First-principles data

crystal, symmetry, case, method, remark, result, experiment
MgPt5Al4, P4/mmm, -, HSE, -, density of states within about 0.2 eV of the Fermi level 0.262 states/eV per atom, -
ErV2, P6/mmm, -, MS-PBEl, doubtful, density of states within about 0.2 eV of the Fermi level 1.132 states/eV per atom, -
B19 MoRh, Pmma, "uniaxial strain ∥ [100]: +2.4%, transverse dimensions constant", WC, -, density of states within about 0.2 eV of the Fermi level 0.806 states/eV per atom; mean Fermi velocity 5.057 10⁵ m/s, -
Au (gold), Cmcm, -, GGA-PBEsol, -, density of states within about 0.2 eV of the Fermi level 0.300 states/eV per atom; mean Fermi velocity 12.42 10⁵ m/s; shear modulus (Hill average) 28.22 GPa; Young's modulus (Hill average) 80.27 GPa; Poisson's ratio (Hill average) 0.422; longitudinal speed of sound in a polycrystal 3.307 km/s, "Au (Fm-3m): shear modulus 28 GPa (hard), Young's modulus 79 GPa, Poisson's ratio 0.44 (polycrystal, 295 K); Au (phase not stated): longitudinal speed of sound 3.24 km/s (bulk (plate) velocity)"